Calculated properties

Q: What does rev-vdW-DF2+SOC give for NbAl2Mn3 [P4/mmm] (remark: doubtful: the result may owe much to the strain of another method's geometry)?
A: The largest spin moment on one atom is 2.692 μB.

Q: What does HSE give for Ir2AsPO8 [#44]?
A: The largest spin moment on one atom is 0.000 μB.

Q: What does r²SCAN give for K4CuP2S8 [#2]?
A: The largest spin moment on one atom is 0.393 μB.

Q: What does GGA-PBEsol give for CrGaV2O8 [#12]?
A: The largest spin moment on one atom is 2.353 μB.

Task: estimate the HSE result for Mg3Mn2HgTe6 [#156] (remark: not the ground state).
Answer: largest spin moment on one atom 4.683 μB

Task: estimate the HSE12s result for FeGa2Se4 [#111] (remark: not the ground state).
Answer: largest spin moment on one atom 3.629 μB

Q: What does HSE give for CdMnSn [P4/nmm] (remark: not the ground state)?
A: The largest spin moment on one atom is 4.180 μB.

Q: What does r²SCAN give for CsVS2 [#15]?
A: The largest spin moment on one atom is 1.742 μB.

Task: estimate the HSE result for CrCdAlF6 [#149].
Answer: largest spin moment on one atom 2.595 μB

Q: What does HSE give for RbCrS2 [#160] (+1% biaxial strain in the (10-10) plane)?
A: The largest spin moment on one atom is 3.058 μB, the energy relative to the unstrained cell is 1.666 meV/atom and the mean in-plane stress, positive in tension is 1.214 GPa.

Task: estimate the LDA result for MgV2I6 [#12].
Answer: largest spin moment on one atom 2.603 μB

In the lab, MnGa2Se4 (I-4) shows an ordered moment of 4.8 μB (for Mn, neutron powder diffraction at 4.2 and 3 K).
Task: estimate the HSE result for defect chalcopyrite MnGa2Se4.
Answer: largest spin moment on one atom 4.556 μB

Experiment gives ScSbNi2O6 (R3) an ordered moment of 1.87 μB (for Ni, in a helical model with equal moments, at 1.7 K, by neutron diffraction, on a powder).
Q: What does EV93 give for ScSbNi2O6 [#146] (remark: not the ground state)?
A: The largest spin moment on one atom is 1.607 μB.

Task: estimate the HSE result for Ru2W3CN4 [P3m1].
Answer: largest spin moment on one atom 1.507 μB

Q: What does rev-vdW-DF2+U give for GdMoN3 [Cmcm]?
A: The largest spin moment on one atom is 6.845 μB.

Task: estimate the HSE result for FeCl4 [#65].
Answer: largest spin moment on one atom 2.235 μB